At the r2SCAN+rVV10 level, PbGe2S3 (#14) shows an atomic volume of 23.0 Å³ per atom.

When CuTe2I (P21/c) is measured, the volume is 30.99 Å³/atom (diffraction). At the r2SCAN+rVV10 level, CuTe2I (#14) shows an atomic volume of 31.4 Å³ per atom.

According to r²SCAN, PtO2 (platinic oxide) (#12) has an atomic volume of 13.0 Å³ per atom.

According to PBE, CaRhP (Pnma) has an atomic volume of 17.7 Å³ per atom.

According to r2SCAN+rVV10, TiP2Se2S4 (#43) has an atomic volume of 25.8 Å³ per atom.

At the r2SCAN+rVV10 level, CaGa3 (I41/amd) shows an atomic volume of 20.5 Å³ per atom.

Measurements on KCoO2 (P4/nmm) find a volume of 14.36 Å³/atom (diffraction). According to r2SCAN+U, KCoO2 (#166) has an atomic volume of 11.0 Å³ per atom.

In the lab, Ru2B3 (P63/mmc) shows a volume of 9.36 Å³/atom (diffraction). According to r²SCAN, Ru2B3 (#194) has an atomic volume of 9.3 Å³ per atom.

At the r²SCAN level, PtAu2Al6 (#139) shows an atomic volume of 17.8 Å³ per atom.

At the r²SCAN level, Pt5CdP (#123) shows an atomic volume of 15.7 Å³ per atom.

According to r2SCAN+rVV10, RaMo3Te3 (#176) has an atomic volume of 26.9 Å³ per atom.

At the r2SCAN+rVV10 level, Rb2CdF4 (#139) shows an atomic volume of 18.9 Å³ per atom.

At the r2SCAN+U level, K2MgZnF6 (#225) shows an atomic volume of 12.9 Å³ per atom.

At the r²SCAN level, ScNbS4 (P2) shows an atomic volume of 22.4 Å³ per atom.

According to r²SCAN, NaCaSbTe3 (#44) has an atomic volume of 31.9 Å³ per atom.

At the r²SCAN level, Ti3Re2Ni (P-3m1) shows an atomic volume of 14.5 Å³ per atom.